- LaPdGe<sub>2</sub>Si (I4mm, #107), under biaxial strain of -1% in the (100) plane: DFT-r2SCAN c lattice constant 9.654 Å, theoretical density 7.162 g/cc, mean distance to the closest neighbouring atom 2.596 Å, minimum first-shell coordination distance d<sub>min</sub> of Ge 2.499 Å, maximum distance from Ge to its first-shell neighbors 2.613 Å, relative change in the (100) interplanar spacing 1.226 %
- RhCu<sub>2</sub>Zn<sub>3</sub> (P4/mmm, #123): DFT-r2SCAN phonon-limited basal-plane resistivity at 300 K 6.889 micro-ohm cm, ρ<sub>c</sub> (phonon-limited, 300 K) 7.008 micro-ohm cm, electron-phonon coupling constant λ 0.259, electronic mean free path ℓ at 300 K 14.88 nm
- B<sub>3</sub>N<sub>2</sub>P (C222, #21): DFT-r2SCAN calculated bandgap 1.67 eV
- Al<sub>5</sub>AsSb<sub>4</sub> (R3m, #160), under 3 GPa pressure: DFT-HSE06 lowest zone-centre optic mode frequency (negative when imaginary) 39.82 cm⁻¹
- PtNi (R-3m, #166), under biaxial strain of +1% in the (11-20) plane: DFT-r2SCAN net magnetization 0.57 μB/atom; vs lab value: unstrained PtNi (disordered, Fm-3m): saturation moment per atom = 0.25 μB (disordered, vibrating sample magnetometer)
- Ba<sub>2</sub>Mn<sub>2</sub>FeCoP<sub>4</sub> (C222, #21), under 3 GPa pressure: PET-OMAD-S (machine-learned potential) (remark: without LO-TO splitting) highest-frequency Γ mode without LO–TO splitting 440 cm⁻¹
- BeCdSeTe (Pmm2, #25), +1.5% uniaxial deformation along [001], cell otherwise fixed: DFT-PBEsol lowest zone-centre optic mode frequency (negative when imaginary) 64.83 cm⁻¹
- Sc<sub>2</sub>AsTe (P6<sub>3</sub>/mmc, #194), under biaxial strain of -3% in the (0001) plane: DFT-r2SCAN atomic volume 22.0 Å^3/atom
- RePt<sub>8</sub> (I4/mmm, #139): vdW-DF2 atomic volume 17.1 Å^3/atom
- hafnium tritelluride (P2<sub>1</sub>/m, #11): r2SCAN+D3(BJ) theoretical density 7.996 g/cc, mean distance to the closest neighbouring atom 2.870 Å, lattice constant a 5.907 Å, unit-cell parameter b 3.926 Å, c lattice constant 10.15 Å, β (conventional cell) 97.83 degrees; vs lab value: a = 5.88, b = 3.9, c = 10.063 Å (monoclinic ZrSe3-type, 295 K, powder XRD, on the paper's own axes)
- Ba<sub>2</sub>HfOS<sub>3</sub> (Immm, #71): DFT-r2SCAN m<sub>e</sub>* 0.61 m_e
- RbNa<sub>2</sub>H<sub>3</sub> (Immm, #71): MACE-MPA-0 (machine-learned potential) lowest zone-centre optic mode frequency (negative when imaginary) 73.31 cm⁻¹